At the PBEsol level, BaSe3 (P-421m) (remark: without LO-TO splitting) shows a highest optical phonon frequency at Γ of 243 cm^-1.
According to PBEsol, Heusler ScCu2Ga (Fm-3m) has a volume per atom of 14.2 Å3/atom. Measurements on ScCu2Ga (Fm-3m) find a volume of 14.59 Å³/atom (diffraction).